Calculated properties

With r2SCAN, we obtain for In2YCsI6 in No. 146 (remark: doubtful) an electron effective mass of 2.38 m_e.

With HSE06, we obtain for In6PSb5 in No. 21 a computed band-gap energy of 0.3 eV.

Calculations on VHfCN in No. 31 with PET-MAD-S 1.6 (machine-learned potential) yield a V/N of 11 Å³/atom.

With r2SCAN, we obtain for Al3GaIn3P7 in No. 160 a lowest ω_opt(Γ) (< 0 if imaginary) of 37.55 cm-1, a Tr(κ_L)/3 at 300 K of 27.58 W/m·K, a κ_L perpendicular to c at 300 K of 33.21 W/m·K, a κ_ph ∥ c at 300 K of 16.31 W/m·K and a mean κ_lat of the monoisotopic crystal at T = 300 K of 27.80 W/m·K.

With GAM, we obtain for PdCo2Si2 in No. 127 a V/N of 11 Å³/atom.

With PBEsol, we obtain for Al2VZr in No. 123 a lowest ω_opt(Γ) (< 0 if imaginary) of 109.7 cm-1, a ρ_ab (phonon-limited, 300 K) of 27.18 μΩ cm, a phonon contribution to the c-axis resistivity at 300 K of 33.87 μΩ cm, an electron-phonon interaction constant lambda of 0.726 and a mean free path l_e of conduction electrons at 300 K of 4.711 nm.

Calculations on WYN3 in No. 161 with PBEsol yield a total (electronic + ionic) dielectric constant of 75.

With r2SCAN, we obtain for FeMg2H6 in No. 225 (at 10 GPa) a V/N of 6 Å³/atom. Experimentally, FeMg2H6 (Fm-3m) at ambient pressure has a volume of 7.38 Å³/atom (diffraction).

Calculations on Y4Al2O in I4/mmm with PBEsol yield a shear modulus (VRH average) of 32.99 GPa, a Hill Young's modulus E_H of 85.86 GPa, a C11 of 154.2 GPa, a C12 of 43.39 GPa, a C13 of 36.23 GPa and a C33 of 115.5 GPa.

With rVV10, we obtain for PtFe5 in No. 65 a magnetization M of 2.2 Bohr magnetons per atom.

Calculations on Al2Tl2SSe3 in P3m1 with optPBE-vdW yield a lowest ω_opt(Γ) (< 0 if imaginary) of 30.77 cm-1.

Calculations on BAlAs2 in No. 25 (+3% biaxial strain in the (001) plane) with r2SCAN yield a computed band-gap energy of 0.6 eV.